formula, symmetry, case, measured, method, remark, highest-frequency Γ mode without LO–TO splitting [cm⁻¹]
BaPdLiGa, R3m, in the unit cell of BaPdCuGa, -, HSE06 hybrid DFT, without LO-TO splitting, 387
YTiCu, P4/nmm, -, -, MACE-MPA-0 (machine-learned potential), without LO-TO splitting, 196
moganite (silicon(IV) oxide), -, "ε_biax = +1.5% in the (010) plane, all other strains zero", "unstrained SiO2 (rutile (stishovite), P42/mnm): highest zone-centre phonon = 967 cm⁻¹ (Raman scattering)", r²SCAN+D3(BJ)-ATM, without LO-TO splitting, 1203
Ra₂ZrSnO₆, Fm-3m, "biaxial ε_∥ = +1%, (001) plane", -, GGA-PBEsol, without LO-TO splitting, 717
Cd₆SeS₃Te₂, C2, "[100], [010] shear strain component = +3.6%", -, Stillinger-Weber (force field), without LO-TO splitting, 366
Ag2CO3, P21/m, -1.5% biaxial strain in the (010) plane, -, PET-OMat-S+D3(BJ) (machine-learned potential), without LO-TO splitting, 1485
Ba₂SrO₃, P-3m1, -, -, r2SCAN meta-GGA, without LO-TO splitting, 414
MgRhSb, F-43m, -, -, HSE06 hybrid DFT, without LO-TO splitting, 249